Calculated properties

Within AM05, TiTl$_{2}$F$_{6}$ (P-3m1) is found to have a volume per atom of 17 Å3/atom.

B20 nickel monosilicide (P2$_{1}$3) was studied in LDA, where its volume per atom equals 11 Å3/atom. In the lab, NiSi (Pnma) shows a volume of 12.09 Å³/atom (diffraction).

Fe (Fm-3m) was studied in PET-OMat-S (machine-learned potential), where its volume per atom equals 10 Å3/atom. Experiment gives Fe (Im-3m) a volume of 11.73 Å³/atom (diffraction).

Se$_{5}$S$_{4}$ (P1) was studied in PBE+D3(BJ) (remark: doubtful), where its volume per atom equals 24 Å3/atom.

LiCuIn2F8 (C2/m) was studied in rev-vdW-DF2, where its volume per atom equals 13 Å3/atom.

Within GGA-PBEsol, Al2InGa3N6 (P31m) is found to have a volume per atom of 12 Å3/atom.

MgGe$_{2}$O$_{5}$ (P-1) was studied in GGA-PBE, where its volume per atom equals 11 Å3/atom.

Ti$_{3}$GeO$_{8}$ (P3m1) was studied in rigid-ion Morse (force field), where its volume per atom equals 23 Å3/atom.

Within GGA-PBEsol, Pd6ZnAl (P4/mmm) is found to have a volume per atom of 14 Å3/atom.

ordered Si$_{0.5}$Ge$_{0.5}$O$_{2}$ (P6$_{3}$) was studied in rigid-ion Morse (force field) (remark: doubtful), where its volume per atom equals 19 Å3/atom.

Within PBE+D3(BJ), Hg$_{2}$PBr (R3m) is found to have a volume per atom of 30 Å3/atom.

TaWSeTe$_{3}$ (Pm) was studied in WC, where its volume per atom equals 24 Å3/atom.